First-principles data

At the PBE level, hexagonal MoTaS<sub>4</sub> (P-6m2, No. 187) shows an electronic density of states near the Fermi level (within about 0.2 eV) of 0.387 states/eV per atom. According to r²SCAN+D4, rock-salt AgCl (Fm-3m, No. 225) (uniaxial ε_[001] = +3%, ε<sub>⊥</sub> = 0) has a total (electronic + ionic) dielectric constant of 12.1. When unstrained AgCl (Fm-3m) is measured, the static permittivity is 11.15 (295 K). At the PBEsol level, orthorhombic WTiO<sub>5</sub> (Pmn2<sub>1</sub>, No. 31) (pressure: 6 GPa) shows a volume of 12.7 Å³ per atom. At the PET-OMat-S (machine-learned potential) level, tetragonal CuCoLaSi<sub>2</sub> (I-4m2, No. 119) (remark: without LO-TO splitting) shows a highest-frequency Γ mode without LO–TO splitting of 332 cm⁻¹. According to mBJ+SOC, YSeH (P-6m2) (+1.5% biaxial strain in the (0001) plane) has a calculated E<sub>g</sub> of 2.18 eV. At the PET-OMAD-S (machine-learned potential) level, triclinic Nb<sub>2</sub>Ta<sub>2</sub>HfC<sub>5</sub> (P1, No. 1) (Cm site ordering) shows a volume of 11.2 Å³ per atom. According to PBE, W3ReTe8 (P-6m2) (at 4.5 GPa) (remark: doubtful) has an electronic density of states near the Fermi level (within about 0.4 eV) of 0.286 states/eV per atom. According to revTPSS, Mg3O2S (P-3m1) has a heat of formation of -2.17 eV atom⁻¹.